compound & symmetry & functional & volume [Å³/atom] & experimental value \\
\hline
orthorhombic Zn$_{3}$TeS$_{2}$ & Fdd2, #43 & r2SCAN+rVV10 & 22.0 & - \\
monoclinic Li$_{3}$Ba$_{2}$TaN$_{4}$ & C2/c, #15 & r2SCAN & 15.4 & - \\
Ba3TeO6 & R-3 & r2SCANh & 17.0 & - \\
orthorhombic SmCrB$_{4}$ & Pbam, #55 & r2SCAN & 10.2 & - \\
Zn2NiSeO6 & C2/c & r2SCAN+U & 10.5 & - \\
tetragonal Li$_{2}$PdH$_{2}$ & I4/mmm, #139 & r2SCAN+rVV10 & 9.7 & - \\
orthorhombic strontium zirconium trioxide (SrZrO$_{3}$) & Pnma, #62 & PBE0 & 13.8 & volume 13.79 Å³/atom (diffraction) \\
hexagonal Sc$_{10}$Ga$_{3}$Sb$_{3}$ & P-62m, #189 & PBEsol & 21.2 & - \\
Zn5In2Te8 & C2 & r2SCAN+rVV10 & 30.6 & - \\
tetragonal SrIr$_{2}$GaSi & P4/nmm, #129 & r2SCAN & 18.1 & - \\
rhombohedral Cs$_{2}$RbAg$_{3}$P$_{2}$ & R-3m, #166 & r2SCAN+rVV10 & 30.2 & - \\
Y4CBi2 & I4/mmm & r2SCAN+rVV10 & 26.4 & - \\